DFT results

Calculations on CaPd2In (space group Fm-3m) with GGA-PBEsol yield an average volume per atom of 18.5 Å³/atom.
Calculations on Ti5V2O13 (space group P-1) with r2SCANh yield an average volume per atom of 10.3 Å³/atom.
Calculations on DyCuSi (space group P63/mmc) with r²SCAN yield an average volume per atom of 18.4 Å³/atom. In the lab, DyCuSi (P63/mmc) shows a volume of 18.40 Å³/atom (diffraction).
With r2SCAN+rVV10, we obtain for ScSb (space group F-43m) an average volume per atom of 35.3 Å³/atom. As measured, ScSb (Fm-3m) has a volume of 25.05 Å³/atom (diffraction).
With HSE, we obtain for K2NiF4-type Ba2SnO4 an average volume per atom of 16.3 Å³/atom. Experiment gives it a volume of 16.17 Å³/atom (diffraction).
With r²SCAN, we obtain for Mg13Cr3S16 (space group Im-3) an average volume per atom of 17.3 Å³/atom.
With HSE, we obtain for Pb2SnGeTe4 (space group Cm) an average volume per atom of 32.6 Å³/atom.
With r2SCAN+rVV10, we obtain for Na2SnGeI3Br3 (space group P2_1/m) an average volume per atom of 33.2 Å³/atom.
With r²SCAN, we obtain for Rh3PbBiS2 (space group R-3m) an average volume per atom of 19.1 Å³/atom.
Calculations on Li2Ta2OSF8 (space group P4/n) with r2SCANh yield an average volume per atom of 15.3 Å³/atom.
With r²SCAN, we obtain for MgCd (space group Pm-3m) an average volume per atom of 20.9 Å³/atom. In experiments on MgCd (Pmma), the volume is 21.31 Å³/atom (diffraction).
Calculations on Ti5V4Fe15Si8 (space group F-43m) with r²SCAN yield an average volume per atom of 11.4 Å³/atom.